{"formula": "orthorhombic Zn3IrCa", "sg": "Cmcm, No. 63", "xc": "r2SCAN", "average volume per atom [Å³ per atom]": 17.4}
{"formula": "monoclinic ZnMg2Te3", "sg": "Cc, No. 9", "xc": "SCAN", "average volume per atom [Å³ per atom]": 31.7}
{"formula": "Ba15Hf16SnO48", "sg": "R3m", "case": "no spin", "xc": "r2SCAN0", "average volume per atom [Å³ per atom]": 14.4}
{"formula": "rhombohedral CsSbTe2", "sg": "R-3m, No. 166", "xc": "r2SCAN+rVV10", "average volume per atom [Å³ per atom]": 38.8}
{"formula": "Li2MgGeO4", "sg": "Pmn21", "case": "no spin", "xc": "r2SCAN+U", "average volume per atom [Å³ per atom]": 10.7}
{"formula": "MoMnAs2", "sg": "P21/m", "xc": "r2SCAN", "average volume per atom [Å³ per atom]": 16.6}
{"formula": "tetragonal CdBeGe2As4", "sg": "I-42m, No. 121", "xc": "HSE06", "average volume per atom [Å³ per atom]": 22.3}
{"formula": "monoclinic ZrNi2Te3", "sg": "P2_1/m, No. 11", "xc": "r2SCAN+rVV10", "average volume per atom [Å³ per atom]": 23.9}
{"formula": "CdGa2SnAs4", "sg": "I-4", "xc": "r2SCAN+rVV10", "average volume per atom [Å³ per atom]": 25.0}
{"formula": "monoclinic Sn3Ca2O8", "sg": "C2/m, No. 12", "xc": "HSE06", "average volume per atom [Å³ per atom]": 13.8}
{"formula": "Hg4CdTe5", "sg": "P3m1", "xc": "r2SCAN+rVV10", "average volume per atom [Å³ per atom]": 34.8}
{"formula": "monoclinic TaMn2Se6", "sg": "C2/m, No. 12", "xc": "r2SCAN+rVV10", "average volume per atom [Å³ per atom]": 21.9}
{"formula": "Co2Al3", "sg": "P-3m1", "xc": "r2SCAN", "average volume per atom [Å³ per atom]": 13.4}
{"formula": "hexagonal CuNi5Si3", "sg": "P6_3/mcm, No. 193", "xc": "r2SCAN", "average volume per atom [Å³ per atom]": 10.8}
{"formula": "cubic AsTe", "sg": "Fm-3m, No. 225", "xc": "r2SCAN+rVV10", "average volume per atom [Å³ per atom]": 25.4}
{"formula": "VHSe2", "sg": "R3m", "xc": "r2SCAN+rVV10", "average volume per atom [Å³ per atom]": 15.1}
{"formula": "orthorhombic SnPdNb2", "sg": "Immm, No. 71", "xc": "r2SCAN", "average volume per atom [Å³ per atom]": 17.6}
{"formula": "triclinic bismuth orthotantalate", "xc": "r2SCAN+rVV10", "average volume per atom [Å³ per atom]": 13.4, "lab value": "BiTaO4 (Pnna): volume = 13.72 Å³/atom (diffraction)"}
{"formula": "cubic Ni2Y", "sg": "Fd-3m, No. 227", "xc": "r2SCAN", "average volume per atom [Å³ per atom]": 15.1, "lab value": "volume = 15.36 Å³/atom (diffraction)"}
{"formula": "Sr7ZnMn4Sb4O24", "sg": "P1", "xc": "HSE06", "average volume per atom [Å³ per atom]": 12.4}
{"formula": "cubic lanthanum metal (La)", "sg": "Im-3m, No. 229", "xc": "r2SCAN", "average volume per atom [Å³ per atom]": 38.3, "lab value": "La (Fm-3m): volume = 37.03 Å³/atom (diffraction)"}
{"formula": "tetragonal Sn4Ga8CdMg3N16", "sg": "I-4m2, No. 119", "xc": "r2SCANh", "average volume per atom [Å³ per atom]": 12.7}
{"formula": "trigonal Zn4CaO5", "sg": "P3m1, No. 156", "xc": "r2SCAN", "average volume per atom [Å³ per atom]": 12.8}
{"formula": "monoclinic Ta3Li2N5", "sg": "C2/m, No. 12", "xc": "PBEsol", "average volume per atom [Å³ per atom]": 9.8}
{"formula": "Ni11Ge2Se4", "sg": "P4mm", "xc": "r2SCAN+rVV10", "average volume per atom [Å³ per atom]": 13.6}
{"formula": "NdPd3Si2", "sg": "C2/m", "xc": "r2SCAN", "average volume per atom [Å³ per atom]": 17.2}
{"formula": "triclinic Ga7CuSi8O28", "sg": "P1, No. 1", "case": "non-spin-polarized", "xc": "r2SCAN", "average volume per atom [Å³ per atom]": 10.9}
{"formula": "orthorhombic FeHg3Ag8Ge4O16", "sg": "Imm2, No. 44", "xc": "r2SCAN", "average volume per atom [Å³ per atom]": 14.8}
{"formula": "GeS", "sg": "Cmcm", "xc": "optB86b-vdW", "average volume per atom [Å³ per atom]": 24.2, "lab value": "GeS (Pnma): volume = 20.48 Å³/atom (diffraction)"}
{"formula": "tetragonal SrLi2P2", "sg": "I4/mmm, No. 139", "xc": "r2SCAN", "average volume per atom [Å³ per atom]": 18.5}
{"formula": "rhombohedral Ga2PbI6", "sg": "R3, No. 146", "xc": "r2SCAN+rVV10", "average volume per atom [Å³ per atom]": 40.4}
{"formula": "cubic Ir4Cu3O12", "sg": "Im-3, No. 204", "xc": "r2SCAN", "average volume per atom [Å³ per atom]": 10.5}